Computed values

- CsAs3O6 (space group P21): HSE06 theoretical band gap 4.94 eV
- ZnMgCa2As2Se (space group R3m): r2SCAN theoretical band gap 1.61 eV
- MoTeSe (space group R3m): HSE06 theoretical band gap 1.11 eV
- AlTaO4 (aluminum tantalum oxide) (space group C2/m): HSE06 theoretical band gap 5.78 eV
- BiK2TeS (space group P-1): DD-r2SCANH with spin-orbit coupling theoretical band gap 2.29 eV
- FeAl10Mo9O30 (iron aluminum molybdenum oxide) (space group P1): r2SCAN+U theoretical band gap 1.54 eV
- KCuIn2S4 (space group I-42m): r2SCAN+rVV10 theoretical band gap 0.52 eV
- NaTl2BaB3O9 (space group R3): DD-RSH-CAM with spin-orbit coupling theoretical band gap 3.81 eV
- AgAu2TaTe4 (silver gold tantalum telluride) (space group P-42m): HSE06 with spin-orbit coupling theoretical band gap 1.52 eV
- HfZr2N3 (hafnium zirconium nitride) (space group P-3m1): r2SCAN theoretical band gap 0.00 eV
- ZrPt2Sn3 intermetallic (space group Pn-3m): HSE06 theoretical band gap 0.00 eV
- Ba2Sr3O9 (space group C2/m): HSE06 theoretical band gap 4.27 eV
- CsRb2MoO5 (cesium rubidium molybdenum oxide) (space group I4/mcm): r2SCAN+U theoretical band gap 1.83 eV
- Zr2TeI2 (space group P63/mmc): rev-vdW-DF2 theoretical band gap 0.00 eV
- FeMn4BaGeP2 (space group P4/mmm): r2SCAN theoretical band gap 0.00 eV
- LiTeOF5 (space group P-1): HSE06 theoretical band gap 5.47 eV
- normal spinel Al2MgO4: GW (G₀W₀@r2SCAN) theoretical band gap 8.80 eV
- Nd3Rb3SeS5 (space group P63), start: r²SCAN: GW (G₀W₀@r2SCAN) (remark: 4f levels left out) theoretical band gap 4.02 eV
- HgCd7Te8 (space group F-43m): HSE06+D3 theoretical band gap 1.38 eV
- Al4SbSiTe3 (space group C2/m): r2SCAN+D4 theoretical band gap 1.02 eV
- InBO3 (space group C2): r2SCAN theoretical band gap 3.52 eV [experiment: InBO3 (R-3c): band gap = 5.4 eV (powder)]
- AcNbO4 (actinium niobium oxide) (space group Pnma): HSE06 theoretical band gap 4.61 eV
- Ag2SiS3 (space group Cc): HSE06 theoretical band gap 2.65 eV
- CaGa4O7 (calcium gallium oxide) (space group C2/c): HSE06 theoretical band gap 4.45 eV